Computed values

Task: estimate the r2SCAN meta-GGA result for Zn3PtO5 (Pbam).
Answer: formation energy -1.32 eV/atom

Task: estimate the r2SCAN+U+rVV10 result for YFeAsO6 (P4_2/mmc).
Answer: formation energy -1.93 eV/atom

Task: estimate the r2SCAN meta-GGA result for CrB2 (R-3m).
Answer: formation energy -0.34 eV/atom
In experiments on CrB2 (P6/mmm), the formation enthalpy is -119.4 kJ/mol (298 K, solute-solvent drop calorimetry).

Task: estimate the r2SCAN+rVV10 result for Co3Mn4SiO13(OH)3 (P1).
Answer: formation energy -1.79 eV/atom

Q: What does r2SCAN meta-GGA give for Sr2SnWO6 (Cmc2_1)?
A: The formation energy is -2.54 eV/atom.

Task: estimate the r2SCAN+rVV10 result for ZrNbMoS5 (Pc).
Answer: formation energy -1.38 eV/atom

Task: estimate the r2SCAN meta-GGA result for K2Ti5Te8 (Pm).
Answer: formation energy -0.93 eV/atom

Q: What does r2SCAN+rVV10 give for GaTiSbO6 (P2_1/c)?
A: The formation energy is -2.37 eV/atom.